Calculated properties

At the HSE level, Mg3BiSb (P3m1) shows a theoretical electronic band gap of 0.4 eV.

At the G0W0 with spin-orbit coupling level, InGaS3 (Cmc21, No. 36) shows a theoretical electronic band gap of 3.0 eV. In experiments on InGaS3 (P61), the band gap is 2.73 eV (imaging spectroscopic ellipsometry).

According to HSE, ZnInAsSe (R3m, No. 160) has a theoretical electronic band gap of 1.0 eV.

According to HSE, RaPb3O4 (P-62c, No. 190) has a theoretical electronic band gap of 2.9 eV.

At the HSE level, Cd2GeS4 (I-4, No. 82) shows a theoretical electronic band gap of 2.8 eV.

At the HSE level, CsLiBrCl (Cmcm) shows a theoretical electronic band gap of 6.1 eV.

At the HSE06+D3 level, Nd3AlS6 (Cmc21, No. 36) (remark: 4f levels left out) shows a theoretical electronic band gap of 2.9 eV.

According to G0W0 with spin-orbit coupling, Al2GeSe (I-42d) has a theoretical electronic band gap of 2.1 eV.

At the an optimally tuned hybrid with spin-orbit coupling level, Cs4In2S5 (P-1, No. 2) shows a theoretical electronic band gap of 4.2 eV.

At the HSE level, 1T-vanadium dichloride (P-3m1, No. 164) shows a theoretical electronic band gap of 4.3 eV.

At the HSE level, Ag2HgSnTe4 (I-4, No. 82) shows a theoretical electronic band gap of 0.5 eV.

According to HSE, PrBO3 (Pnma) (remark: 4f levels left out) has a theoretical electronic band gap of 6.4 eV.

According to HSE, BaZnAsF (P4/nmm, No. 129) has a theoretical electronic band gap of 1.0 eV.

At the HSE level, La4Sn3 (I-43d, No. 220) shows a theoretical electronic band gap of 0.0 eV.

At the r²SCAN level, Ti3ZnO (Cmcm, No. 63) shows a theoretical electronic band gap of 0.0 eV.

At the r2SCAN+rVV10 level, BaGaBi2 (C2/c) shows a theoretical electronic band gap of 0.0 eV.